Calculated properties

1. CsNaPH [P3m1], (11-20) surface, 15.2 Å film: hybrid DFT (HSE06) electron affinity 1.7 eV
2. rhombohedral Ga6AlP6As [R3m, rhombohedral], substitutional Si impurity at the Ga site (site 3 of 6), on 1 of 18 sublattice sites: DFT (r2SCAN) substitution energy 1.8 eV
3. tetragonal Sc5CoAg4 [P4/mmm, tetragonal], (110) face, 9.2-Å-thick slab: DFT (LDA) work function 3.3 eV
4. triclinic Ag13In2 [P-1, triclinic]: DFT (r2SCAN) lattice constant a 5.113 Å, lattice constant b 7.193 Å, lattice constant c 7.759 Å, density 10.11 g/cm³, mean distance to the nearest neighbour 2.882 Å, shortest distance between two atoms 2.861 Å
5. cubic Mg4Bi3 [I-43d, cubic], neutral Bi self-interstitial, supercell size: 28 atoms: DFT (r2SCAN) largest shift of a host atom 2.218 Å
6. Ga4Al2N3P3 [R3], neutral Ga vacancy (next to 3 N and 1 P), 24-atom cell: hybrid DFT (HSE06) net spin moment of the cell 1 μB, largest spin moment on one atom 0.253 μB
7. triclinic Co2As2O7 (cobalt pyroarsenate) [P1, triclinic], neutral F at an interstitial site, supercell size: 33 atoms: DFT (r2SCAN) (remark: not the ground state) net spin moment of the cell 19 μB, largest spin moment on one atom 2.806 μB
8. monoclinic LiSeAsS [Cm, monoclinic], substitutional Ge impurity at the As site, on 1 of 8 sublattice sites: hybrid DFT (HSE06) (remark: doubtful: it includes the strain energy of another functional's geometry) substitution energy 0.2 eV
9. tetragonal Fe2CoB2 [P4/mbm, tetragonal], (101) face, 7.6-Å-thick slab: DFT (PBEsol) mean distance to the nearest neighbour 1.972 Å, distance between the film's outermost nuclei 6.825 Å, shortest distance between two atoms 1.787 Å
10. monoclinic Y4AlSe2 [P21/m, monoclinic], neutral Y monovacancy (next to 2 Al and 2 Se), supercell size: 28 atoms: HSE12 density of states within about 0.4 eV of the Fermi level 0.499 states/eV per atom
11. trigonal ZrTaNb4N6 [P3m1, trigonal], neutral Nb monovacancy (site 2 of 4), supercell size: 48 atoms: hybrid DFT (HSE06) density of states within about 0.4 eV of the Fermi level 0.217 states/eV per atom
12. beta-InSe [P63/mmc], Si substituting for In, 1 in 16: HSE06+D3(BJ) (remark: doubtful) theoretical widest gap near the Fermi level 0.794 eV; vs observed: undoped InSe (P63/mmc): band gap 1.28 eV
13. LiYS2 [I41/amd]: hybrid DFT (HSE06) theoretical smallest direct gap 2.940 eV
14. hexagonal Sc4AlN3 [P63/mmc, hexagonal], substitutional Ga impurity at the Al site, 16.7% Ga-doped: BEEF-vdW density of states within about 0.4 eV of the Fermi level 0.262 states/eV per atom
15. trigonal Na6OTe2 [P-3m1, trigonal]: DFT (PBEsol) elastic Debye temperature 258.2 K
16. monoclinic Sc3Co7Ga2 [C2/m, monoclinic]: DFT (PBEsol) density of states within about 0.4 eV of the Fermi level 1.121 states/eV per atom, spin polarisation near the Fermi level -33.93 %, largest spin moment on one atom 1.109 μB
17. orthorhombic FrNaS [Cmcm, orthorhombic]: DFT (r2SCAN) (remark: doubtful) hole mass (harmonic mean over directions) 1.240 m_e
18. TiRuFeAl [F-43m]: MACE-MPA-0 (machine-learned potential) formation energy -0.6 eV per atom
19. monoclinic CaPt3P [Pm, monoclinic]: DFT (r2SCAN) lattice constant a 4.012 Å, lattice constant b 4.012 Å, lattice constant c 5.426 Å
20. trigonal NbCoP [P31m, trigonal], neutral P monovacancy (9-fold site), supercell size: 27 atoms: DFT (PBEsol) density of states within about 0.4 eV of the Fermi level 0.716 states/eV per atom
21. ZrTiAs2Te2 [Imm2]: DFT (PBEsol) volume 21 Å³ per atom
22. cubic CrPt7 [Fm-3m, cubic], substitutional Fe impurity at the Pt site (next to 12 Pt), 14.3% Fe-doped: LDA (VWN) density of states within about 0.4 eV of the Fermi level 1.084 states/eV per atom, spin polarisation near the Fermi level 6.63 %, net spin moment of the cell 7.001 μB, largest spin moment on one atom 3.247 μB
23. tetragonal LaIr2SnSb [P4/nmm, tetragonal], (100) face, 4.4-Å-thick slab: DFT (r2SCAN) mean distance to the nearest neighbour 2.670 Å, distance between the film's outermost nuclei 3.377 Å, shortest distance between two atoms 2.533 Å
24. rhombohedral HfS2 (hafnium disulphide) [R-3m, rhombohedral], two-dimensional (2D) nanosheet, 3 monolayers: r2SCAN+rVV10 theoretical band gap 1.5 eV; vs observed: HfS2 (P-3m1): band gap 1.96 eV (n-type)